Crystal & Space group & Theory & Remark & Formation energy [eV per atom] & experiment \\
\hline
Zr2Ti3Al & R-3m & r²SCAN+SOC & - & -0.09 & - \\
Hf2GeN & P63/mmc, No. 194 & r²SCAN+SOC & - & -1.18 & - \\
LaGa2 & Fd-3m & r2SCAN & - & -0.64 & LaGa2 (P6/mmm): formation enthalpy -207 kJ/mol (298.15 K, liquid gallium solution calorimetry) \\
NbSnO4 & P213 & PBEsol & doubtful: two programs disagree under PBEsol & -1.95 & - \\
Ca2CdAsSb & Cmc21, No. 36 & LDA & - & -0.93 & - \\
Nb2VCu & Ama2, No. 40 & HSE06 & doubtful: it includes the strain energy of another functional's geometry & 0.06 & - \\
TiMo7 & Cmmm & PET-OMAD-S (machine-learned potential) & - & -0.08 & - \\
CrAsS4 & C2/m, No. 12 & rev-vdW-DF2 & doubtful: it includes the strain energy of another functional's geometry & -0.41 & - \\
NaAg2ScCl6 & R3, No. 146 & r2SCAN & - & -1.65 & - \\
MgZrN2 & I41/amd & LAK & doubtful: it includes the strain energy of another functional's geometry & -1.56 & - \\
ZrNbMo & Imma, No. 74 & r²SCAN+SOC & - & -0.08 & - \\
MgZn2Se3 & P-4m2 & r2SCAN & - & -1.05 & - \\
SnGe2SeTeS & Cm & PBEsol & - & -0.24 & - \\
InAl3SbAs3 & Pm, No. 6 & LDA & doubtful: it includes the strain energy of another functional's geometry & -0.33 & - \\
calcium magnesium silicide & F-43m, No. 216 & RPA@r²SCAN & - & -0.38 & - \\
potassium tetrafluorozincate & I4/mmm, No. 139 & LAK & doubtful: it includes the strain energy of another functional's geometry & -3.00 & - \\
Zr4RuPd & P4/mmm & r²SCAN+rVV10 & - & -0.47 & - \\
Mg2Al3InO8 & Cm, No. 8 & r2SCAN & - & -2.84 & - \\
HfPt2 & I4/mmm, No. 139 & PBEsol & - & -1.01 & - \\
GaHBr & C2/m, No. 12 & HSE06 & doubtful: it includes the strain energy of another functional's geometry & -0.37 & - \\
ZnSn4Se5 & I4, No. 79 & r2SCAN & doubtful: it includes the strain energy of another functional's geometry & -0.41 & - \\
AsSb3Se4Te2 & Pm & PET-OMat-S+D3(BJ) (machine-learned potential) & - & -0.16 & - \\
PtGaGe & F-43m & LDA & - & -0.51 & - \\
Sc2Mn3Ir & R-3m, No. 166 & AM05 & doubtful: it includes the strain energy of another functional's geometry & -0.37 & - \\